| Crystal | Space group | System | Method | Remark | Result | expt. |
|---|---|---|---|---|---|---|
| alpha-MoSi₂ | - | - | r²SCAN | - | unit-cell parameter a 3.2018 Å; unit-cell parameter c 7.8181 Å | a = 3.205, c = 7.845 Å (C11b) |
| 1T-Nb2CS2 | P-3m1 | - | r²SCAN | without dispersion, so weakly bound layers or chains may lie too far apart | unit-cell parameter a 3.290 Å; unit-cell parameter c 8.874 Å | a = 3.269, c = 8.547 Å (diffraction) |
| rutile TiO₂ supercell (8 formula units) with 1 Hf substituting for Ti | - | P1̄ phase in a (101) film epitaxially constrained to the IrO₂ lattice, referred to ideal rutile axes | r²SCAN+rVV10 | not checked against measurements; for one orientation of the dopants | unit cell parameter a 4.646 Å; unit-cell edge length b 4.474 Å; unit cell parameter c 2.999 Å; cell volume per formula unit 31.16 Å^3; maximum lattice angle deviation from 90° 1.2 ° | - |
| polar orthorhombic (Pca21) HfO2 with Nd on 6.25% of the cation sites and compensating vacancies on 1.56% of the O sites | - | (001) film at -2% biaxial strain, one quasi-random Hf30Nd2O63 cell | r²SCAN | not checked against measurements | a lattice parameter 5.169 Å; cell parameter b 4.953 Å; c lattice parameter 5.166 Å | - |
| wurtzite GaN with Gd on 16.7% of the cation sites | - | (0001) film at +3% biaxial strain, one quasi-random Ga40Gd8N48 cell | DFT-LDA | not checked against measurements | a lattice parameter 3.360 Å; c lattice parameter 5.099 Å | - |
| NaCl-type GaN with Hf on 6.25% of cation sites, compensated by 2.08% cation-site vacancies | - | cell and ions relaxed to zero stress, single Ga₄₄Hf₃N₄₈ SQS cell | DFT-LDA | not checked against measurements | a lattice parameter 4.210 Å | - |
| polar o-ZrO₂ with 6.25% of the cations replaced by Ge | - | (001) film, εxx = εyy = 0%, single SQS cell (Zr₃₀Ge₂O₆₄) | DFT-LDA | not checked against measurements | a lattice parameter 5.228 Å; cell parameter b 4.998 Å; c lattice parameter 5.019 Å | - |
| Hf₀.₅Zr₀.₅O₂ (polar orthorhombic, Pca2_1) co-doped with La on 12.5% and Ge on 6.25% of cation sites, with charge-compensating vacancies on 3.12% of the O sublattice | - | cell and ions relaxed to zero stress, single Hf₁₃Zr₁₃La₄Ge₂O₆₂ SQS cell | HSE | not checked against measurements; the polar phase is strongly distorted | a lattice parameter 5.291 Å; cell parameter b 5.137 Å; c lattice parameter 5.161 Å | - |
| beta-Ta₂H | - | axes labelled in order of increasing length, a to c | r²SCAN | - | unit-cell parameter a 3.423 Å; cell parameter along the b axis 4.744 Å; unit-cell parameter c 4.764 Å | a = 3.359, c = 3.398 Å (β, pseudo-cubic cell, gamma 90.5 deg, on the paper's own axes) |
| zinc-blende-type GaN alloyed with Sr and Ti at cation fractions of 8.33% and 8.33%, respectively | - | cell and ions relaxed to zero stress, single Ga₄₀Sr₄Ti₄N₄₈ SQS cell | r²SCAN | not checked against measurements | a lattice parameter 4.590 Å | - |
| layered hexagonal GaN (layers constrained to be planar) with 25% of all cations replaced by Sc, exclusively in alternate basal planes | - | Ga₃₆Sc₁₂N₄₈ cell at its equilibrium lattice parameters | DFT-LDA | - | a lattice parameter 3.398 Å; c lattice parameter 4.494 Å | - |
| Ga₂O₃ | C2/m | β-Ga2O3 structure, b < c < a, β = 104° | RPBE | - | unit-cell parameter a 12.606 Å; cell parameter along the b axis 3.111 Å; unit-cell parameter c 5.931 Å; lattice parameter β 103.67 ° | - |
| ferroelectric orthorhombic (Pca2_1) HfO₂ with 6.25% uncompensated oxygen vacancies (per O site) | - | Hf₃₂O₆₀ cell at its equilibrium lattice parameters | HSE | not checked against measurements | a lattice parameter 5.245 Å; cell parameter b 5.028 Å; c lattice parameter 5.027 Å | - |
| rutile phase of TiO₂ | - | (101) film at +1% biaxial strain, space group P1, the ideal rutile cell's axes | r²SCAN+rVV10 | not checked against measurements; its symmetry isn't settled | unit cell parameter a 4.609 Å; unit-cell edge length b 4.630 Å; unit cell parameter c 2.945 Å; cell volume per formula unit 31.41 Å^3; maximum lattice angle deviation from 90° 0.8 ° | - |
| lutetium-doped zinc blende Al₀.₇₅Sc₀.₂₅N, 12.5 at.% on the cation sublattice | - | cell and ions relaxed to zero stress, single Al₃₀Sc₁₂Lu₆N₄₈ SQS cell | r²SCAN+rVV10 | not checked against measurements | a lattice parameter 4.578 Å | - |
| BaCu₂P₄ | Fddd | axes labelled in order of increasing length, a to c | r²SCAN | - | unit-cell parameter a 5.436 Å; cell parameter along the b axis 10.202 Å; unit-cell parameter c 18.945 Å | - |